trigonal WSiGe (#153), uniaxially strained by +1.5% along [0001]
functional: PBEsol
remark: without LO-TO splitting
top optical phonon: 344 cm-1

Ni (Im-3m)
functional: PBE
lattice constant a: 2.801 Å
density: 8.868 g/cm³
mean distance to the nearest neighbour: 2.426 Å
measured: Ni (bcc, Im-3m): a = 2.82 Å (film, for GaAs(001), epitaxial on GaAs(001), grown at 170 K); Ni (fcc, Fm-3m): density = 8.85 g/cm³

ideal β-cristobalite GeO2 (#227)
functional: HSE06
theoretical band gap: 4.60 eV
measured: GeO2 (rutile, P42/mnm): band gap = 4.68 eV (10 K, optical absorption)

tetragonal TiZrPb2O6 (#123), input structure in space group P4/mmm
functional: PBE
remark: doubtful
mean electron mass: 0.28 m_e

AuCu3Sn4 (C2/m), +4.5% shear strain between [010] and [100]
functional: PBEsol
remark: doubtful
shear stress: 1.948 GPa

Y3BiO4Se2 (Amm2), -0.5% biaxial strain in the (010) plane
functional: r2SCAN
theoretical smallest direct gap: 2.558 eV

tetragonal WTaO4 (#109)
functional: PBEsol
volume: 11.4 Å³/atom

orthorhombic TiSrO3 (#38), at 1.5 gigapascals
functional: PBEsol
lowest optical phonon at the zone centre (negative if imaginary): 12.86 cm⁻¹
mean electronic relative permittivity: 6.319
long-wavelength refractive index (mean over directions): 2.514
measured: TiSrO3 (cubic perovskite, Pm-3m) at ambient pressure: electronic permittivity = 5.1 (single crystal, ellipsometry); TiSrO3 (cubic, Pm-3m) at ambient pressure: refractive index = 2.41 (mean index)

hexagonal VTa2C3 (#174)
functional: PBE
remark: doubtful: it includes the strain energy of another functional's geometry
energy of formation: -0.06 eV/atom

monoclinic SnTiSr2O6 (#12)
functional: PBE
density: 5.598 g/cm³
mean distance to the nearest neighbour: 2.103 Å
lattice constant a: 9.824 Å
lattice constant b: 5.680 Å
lattice constant c: 5.712 Å
β of the conventional cell: 125.4 °

rhombohedral GeSn6C7 (#160)
functional: rev-vdW-DF2
density of states within about 0.4 eV of the Fermi level: 0.230 states/eV per atom

rhombohedral CaPbF4 (#166)
functional: PET-MAD-S 1.6+D3(BJ) (machine-learned potential)
lowest optical phonon at the zone centre (negative if imaginary): 86.86 cm⁻¹